DFT results

GaAl3N4 (I-42m), -3% equibiaxial strain in (100) / AM05 / theoretical lowest direct bandgap 3.111 eV [measured: Al0.75Ga0.25N (alloy, wurtzite, P63mc): band gap 5.25 eV (film, 300 K, deep-UV photoluminescence)]
rock-salt BaS (Fm-3m), +0.5% biaxial strain in the (001) plane / GW (G0W0@PBE) / theoretical lowest direct bandgap 3.715 eV [measured: unstrained BaS (NaCl type, Fm-3m): smallest direct gap 3.94 eV (single crystal, 2 K, direct gap at X point)]
rock-salt ZnO (Fm-3m) / DFT (PBEsol) (remark: without LO-TO splitting) / top zone-centre optical mode 236 cm⁻¹ [measured: ZnO (P63mc): highest zone-centre phonon 551.7 cm⁻¹ (single crystal, 10 K, inelastic neutron scattering)]
Ru5Rh (R32) / DFT (PBEsol) / phonon-induced electrical resistivity parallel to the basal plane at 300 K 10.01 uOhm cm / phonon contribution to the c-axis resistivity at 300 K 7.220 uOhm cm / electron-phonon mass enhancement parameter λ 0.426 / electron mean free path at 300 K 7.639 nm
cubic BN, uniaxial strain ε = -3% along [110] / DFT (PBEsol) / bulk modulus K 419 GPa [measured: unstrained BN (zinc blende, F-43m): bulk modulus 400 GPa (Brillouin scattering)]
YScAl2N4 (P4mm) / DFT-LDA / average volume per atom 10.7 Å^3/atom
cubic ScN, uniaxial strain ε = +1.6% along [110] / PW91 / average volume per atom 11.6 Å^3/atom [measured: unstrained ScN (Fm-3m): volume 11.46 Å³/atom (diffraction)]
ZrSiC2 (P3m1), -4.5% biaxial strain parallel to (0001), zero out-of-plane strain / PBE0 / theoretical lowest direct bandgap 1.470 eV
TiWIrCu (P4mm) / WC / mean density of states in a window of roughly ±0.2 eV centred on E_F 0.727 states/eV per atom / Fermi velocity averaged over the Fermi surface 2.509 10⁵ m/s
RhAl3 (Pm-3m) / revPBE (remark: doubtful) / Fermi velocity averaged over the Fermi surface 5.843 10⁵ m/s
ScAgSe2 (P-3m1), -0.75% equibiaxial strain in (0001) / AM05 / average volume per atom 20.7 Å^3/atom
InAuPdSn (P3m1) / DFT (PBEsol) / room-temperature resistivity 11.7 uOhm cm
CaCd2P2 (P-3m1), -1.2% equibiaxial strain in (0001) / PET-OMAD-S (machine-learned potential) / strain energy per atom 2.972 meV/atom / mean biaxial stress (tension positive) -1.895 GPa
HfF2 (I4/mmm) / DFT (PBEsol) / mean density of states in a window of roughly ±0.2 eV centred on E_F 0.543 states/eV per atom / Fermi velocity averaged over the Fermi surface 3.739 10⁵ m/s / isotropically averaged Drude plasma energy 4.431 eV / intraband plasma frequency ω_p (E ∥ ab) 3.056 eV / intraband plasma energy for polarisation parallel to the c axis 6.341 eV / product of resistivity and electron mean free path, averaged over directions 10.79 10⁻¹⁶ Ω m²
ZnTe (F-43m), -1% equibiaxial strain in (001) / LAK / average volume per atom 29.7 Å^3/atom [measured: unstrained ZnTe (F-43m): volume 28.08 Å³/atom (diffraction)]
GaAlSb2 (P-4m2), at 2 GPa / DFT (PBEsol) / average volume per atom 28.0 Å^3/atom
NbAlN2 (P3m1) / TPSS / mean density of states in a window of roughly ±0.2 eV centred on E_F 0.444 states/eV per atom / Fermi velocity averaged over the Fermi surface 3.067 10⁵ m/s
α-Ta2C (P-3m1), at 9 GPa / DFT (PBEsol) / mean density of states in a window of roughly ±0.2 eV centred on E_F 0.229 states/eV per atom / Fermi velocity averaged over the Fermi surface 4.409 10⁵ m/s / isotropically averaged Drude plasma energy 3.682 eV / intraband plasma frequency ω_p (E ∥ ab) 3.563 eV / product of resistivity and electron mean free path, averaged over directions 22.11 10⁻¹⁶ Ω m² / resistivity–mean free path product in the basal plane 23.54 10⁻¹⁶ Ω m²
PbFCl-type BaFI / DFT (PBEsol) / volumetric mass density 5.598 g cm⁻³ / average nearest-neighbor distance 2.969 Å / a 4.613 Å / unit-cell parameter c 7.897 Å / I-site bond length averaged over the 9 nearest neighbours 3.602 Å [measured: a = 4.654 Å; BaFI (P4/nmm): density 5.45 g/cm³ (Eu-doped)]
Nb2TaCN2 (P3m1) / DFT (PBE) / formation energy from the elements -0.88 eV/atom
ZrS (P4/nmm), strained +6.75% in shear between [100] and [001] / DFT-LDA / mean density of states in a window of roughly ±0.2 eV centred on E_F 0.650 states/eV per atom
Ti2Ag (I4/mmm) / DFT (PBEsol) / mean density of states in a window of roughly ±0.2 eV centred on E_F 0.700 states/eV per atom / Fermi velocity averaged over the Fermi surface 3.387 10⁵ m/s / isotropically averaged Drude plasma energy 3.988 eV / intraband plasma frequency ω_p (E ∥ ab) 3.678 eV / intraband plasma energy for polarisation parallel to the c axis 4.544 eV / product of resistivity and electron mean free path, averaged over directions 13.31 10⁻¹⁶ Ω m²
CsCl-type NiAl, at 5 GPa / DFT (PBE) / average volume per atom 11.8 Å^3/atom [measured: NiAl (Pm-3m) at ambient pressure: volume 11.96 Å³/atom (diffraction)]
HfSiSe4 (I41/amd) / MACE-MPA-0 (machine-learned potential) / formation energy from the elements -0.68 eV/atom